Simulation summary

[HSE06] VFe2ScN (P4/mmm) (remark: doubtful): volume = 12.9 Å³/atom
[HSE06] LaPdZn2Al (Imm2): volume = 20.1 Å³/atom
[WC] LaNaTe2 (R3m, no. 160): volume = 34.8 Å³/atom
[HSE06] TlLi2AsSe4 (I-42m, no. 121): volume = 25.9 Å³/atom
[r²SCAN+rVV10+SOC] Ti3WZr2 (R-3m, no. 166): volume = 18.8 Å³/atom
[rev-vdW-DF2] Al4CuRh (P4/mcc, no. 124): volume = 15.5 Å³/atom
[MACE-MPA-0 (machine-learned potential)] monoclinic Al2SrO4: volume = 14.3 Å³/atom; vs experimental value: volume = 13.71 Å³/atom (diffraction)
[GAM] In2Ga2P3As (Fmm2): volume = 24.5 Å³/atom
[rVV10] Mo4S3SeTe4 (P3m1): volume = 22.6 Å³/atom
[r2SCAN] Zn4LuCa (F-43m, no. 216): volume = 18.5 Å³/atom
[PBEsol] Rb2PbZn2S4 (C2/m): volume = 25.4 Å³/atom
[optPBE-vdW] Cs3AuBr2 (Immm): volume = 49.3 Å³/atom
[rSCAN] ZnNiRuHf (Pmmm, no. 47): volume = 14.2 Å³/atom
[r²SCAN+D3(BJ)-ATM] AlGaTe2Se (Cc, no. 9): volume = 29.8 Å³/atom
[r²SCAN+D3(BJ)] Ga3AgBa (I4mm, no. 107), (001) plane strained biaxially by +0.8%: volume = 22.7 Å³/atom
[rVV10] Mo2S3Se (Pm, no. 6): volume = 19.5 Å³/atom
[HSE06] GaAlTe2 (P4/mmm, no. 123): volume = 24.8 Å³/atom
[r2SCAN] ZnHg2CdTeS3 (Cm, no. 8): volume = 26.3 Å³/atom
[HSE12s] Ga2Sc (P6/mmm, no. 191): volume = 17.7 Å³/atom; vs experimental value: Ga2Sc (Imma): volume = 18.06 Å³/atom (diffraction)
[r²SCAN+SOC] BaPt4Cd (F-43m), -1% biaxial strain in the (001) plane: volume = 19.4 Å³/atom
[PET-MAD-S 1.6 (machine-learned potential)] Al2GaP3 (Cmc21, no. 36): volume = 20.5 Å³/atom
[PBEsol] CdSnSe (P3m1): volume = 24.9 Å³/atom
[optPBE-vdW] In2La3Si (P-3m1, no. 164): volume = 29.2 Å³/atom
[r2SCAN] Ru2Mo3Cr (R-3m, no. 166), (11-20) plane strained biaxially by -2.4%: volume = 14.2 Å³/atom
[HSE06] η-Sn4Au (Ccce, no. 68), (010) plane strained biaxially by -0.8%: volume = 25.2 Å³/atom; vs experimental value: unstrained Sn4Au (Aea2): volume = 24.84 Å³/atom (diffraction)
[r²SCAN+SOC] Sn2Pb2SeTe3 (R3m, no. 160): volume = 32.6 Å³/atom
[HSEsol] InZrHf (P4/nmm, no. 129): volume = 22.6 Å³/atom
[PET-MAD-S 1.6 (machine-learned potential)] Ga3ZnCa (I-4m2, no. 119): volume = 19.1 Å³/atom
[mBEEF] Al3WTi2 (P-3m1, no. 164): volume = 15.4 Å³/atom
[r2SCAN] GaAuAg2F6 (C2/m, no. 12): volume = 14.0 Å³/atom
[rev-vdW-DF2] tetradymite-type Bi2Se2Te, 3 GPa: volume = 28.8 Å³/atom; vs experimental value: Bi2Se2Te (R-3m) at ambient pressure: volume = 29.43 Å³/atom (diffraction)
[LDA] AlCu2Pt (F-43m, no. 216): volume = 12.6 Å³/atom